{"compound": "Al₄W", "space_group": "Cm", "system": "point defect Pb_Al (site 4 of 7), sublattice concentration 1/24", "method": "r²SCAN", "cell length a [Å]": 5.264, "length of lattice vector b [Å]": 17.88, "c-axis lattice parameter [Å]": 5.249, "average bond length at the dopant site (10 nearest neighbors) [Å]": 2.917, "volume change per atom [%]": 2.370}
{"compound": "Cs2Ni3Te4", "space_group": "Fmmm", "method": "r²SCAN", "cell length a [Å]": 6.658, "length of lattice vector b [Å]": 11.44, "c-axis lattice parameter [Å]": 15.15, "calculated density [g/cc]": 5.480, "average distance from each atom to its closest neighbor [Å]": 2.808, "minimum atomic pair distance r_min [Å]": 2.504}
{"compound": "MgCaSrPAs", "space_group": "Cmc2₁", "method": "r²SCAN", "cell length a [Å]": 4.313, "length of lattice vector b [Å]": 16.66, "c-axis lattice parameter [Å]": 7.229}
{"compound": "ZnCu₃", "space_group": "I4/mmm", "system": "point defect Cd_Zn, sublattice concentration 1/9", "method": "r²SCAN", "cell length a [Å]": 3.653, "c-axis lattice parameter [Å]": 7.250, "average bond length at the dopant site (12 nearest neighbors) [Å]": 2.640, "volume change per atom [%]": 1.550}
{"compound": "Mg₃Si₂", "space_group": "P4/mbm", "system": "point defect Al_Si, sublattice concentration 1/16", "method": "r²SCAN", "cell length a [Å]": 6.919, "c-axis lattice parameter [Å]": 4.006, "mean dopant–nearest-neighbour distance [Å]": 2.390, "volume change per atom [%]": 0.771}
{"compound": "NiUB₄", "space_group": "I4/mmm", "system": "point defect P_B (3-fold site), sublattice concentration 1/32", "method": "GGA-PBEsol", "cell length a [Å]": 7.419, "c-axis lattice parameter [Å]": 8.490, "average bond length at the dopant site (3 nearest neighbors) [Å]": 1.928, "volume change per atom [%]": 1.521}
{"compound": "SnCa₂O₄", "space_group": "Pbam", "system": "point defect Zn_Ca, sublattice concentration 1/8", "method": "GGA-PBEsol", "cell length a [Å]": 5.714, "length of lattice vector b [Å]": 9.682, "c-axis lattice parameter [Å]": 3.229, "average bond length at the dopant site (7 nearest neighbors) [Å]": 2.349, "volume change per atom [%]": -1.177}
{"compound": "Ti3Ta2Al2C3", "space_group": "R3m", "system": "Sn substituting for Al (next to 6 Al, 3 Ta and 3 Ti), 1 in 8", "method": "r²SCAN", "cell length a [Å]": 3.088, "c-axis lattice parameter [Å]": 48.89, "average bond length at the dopant site (12 nearest neighbors) [Å]": 2.992, "volume change per atom [%]": 0.672}
{"compound": "full-Heusler AlFeCo₂", "system": "point defect Ag_Co, 12.5% Ag-doped", "method": "r²SCAN", "cell length a [Å]": 5.769, "average bond length at the dopant site (8 nearest neighbors) [Å]": 2.581, "volume change per atom [%]": 5.960}
{"compound": "monoclinic Ga₂S₃", "space_group": "Cc", "system": "point defect Hg_Ga (site 1 of 2), sublattice concentration 1/16", "method": "r²SCAN", "cell length a [Å]": 11.33, "length of lattice vector b [Å]": 6.452, "c-axis lattice parameter [Å]": 7.061, "average bond length at the dopant site (4 nearest neighbors) [Å]": 2.531, "volume change per atom [%]": 0.958}
{"compound": "ScAg3Zn2", "space_group": "P63/mmc", "system": "W substituting for Sc, 1 in 6", "method": "r²SCAN", "cell length a [Å]": 4.487, "c-axis lattice parameter [Å]": 11.67, "average bond length at the dopant site (14 nearest neighbors) [Å]": 2.928, "volume change per atom [%]": -1.338}
{"compound": "Zr₃Rb₆S₂F₁₆", "space_group": "P1", "system": "closely spaced dopants", "method": "GGA-PBEsol", "cell length a [Å]": 7.581, "length of lattice vector b [Å]": 8.726, "c-axis lattice parameter [Å]": 8.354, "minimum S–S separation [Å]": 2.091}
{"compound": "Ni₈N", "space_group": "Fm3̄m", "method": "r²SCAN", "cell length a [Å]": 7.148, "calculated density [g/cc]": 8.793, "average distance from each atom to its closest neighbor [Å]": 1.994, "minimum atomic pair distance r_min [Å]": 1.842, "experimental value": "Ni8N (Fm-3m): a = 7.25 Å (film, electron diffraction)"}
{"compound": "ScCu2InO4", "space_group": "C2/m", "system": "Sr substituting for Sc, 1 in 4", "method": "r²SCAN", "cell length a [Å]": 11.64, "length of lattice vector b [Å]": 3.333, "c-axis lattice parameter [Å]": 11.50, "average bond length at the dopant site (6 nearest neighbors) [Å]": 2.425, "volume change per atom [%]": 4.099}
{"compound": "InRu₄Nb₃", "space_group": "R3̄m", "system": "point defect Co_Ru (next to 1 In, 7 Nb and 6 Ru), sublattice concentration 1/16", "method": "r²SCAN", "cell length a [Å]": 4.452, "c-axis lattice parameter [Å]": 22.12, "average bond length at the dopant site (14 nearest neighbors) [Å]": 2.941, "volume change per atom [%]": -0.393}
{"compound": "Cs2AlF5", "space_group": "P4/mmm", "method": "r²SCAN", "cell length a [Å]": 6.589, "c-axis lattice parameter [Å]": 3.840}